crystal	symmetry	system	functional	V/N [Å3/atom]	measured
ordered Cd<sub>0.5</sub>Mg<sub>0.5</sub>S	Pmn2<sub>1</sub>, #31	ε_[001] = +2.4%, uniaxial	r2SCAN+D3(BJ)-ATM	23.8	-
Pt (platinum)	P6<sub>3</sub>/mmc, #194	-	EAM (force field)	15.6	Pt (Fm-3m): volume 15.09 Å³/atom (diffraction)
RuNi<sub>2</sub>AgAl<sub>4</sub>	P4/mmm, #123	-	r2SCAN meta-GGA	13.2	-
Cd5Se3Te2	R3m	-	r2SCAN+D3(BJ)	30.8	-